collapsed tetragonal CaFe2As2 (space group I4/mmm), (100) surface, 7.9 Å film by PBEsol (remark: doubtful) => electron work function 4.1 eV; vs experiment: CaFe2As2 (122-type iron arsenide, I4/mmm): work function 2.7 eV ((001) face, photoemission spectroscopy)
TiCrC2 (11-20) surface (space group R-3m), 8.8-Å-thick slab by LDA (remark: doubtful) => electron work function 4.7 eV
TiPdGe (10-10) surface (space group P-62m), 3.8-Å-thick slab by PBE => electron work function 4.4 eV
SiC (100) surface (space group C2/m), 5.0-Å-thick slab by HSE06 (remark: doubtful) => electron work function 4.6 eV; vs experiment: SiC (4H, P63mc): work function 4.5 eV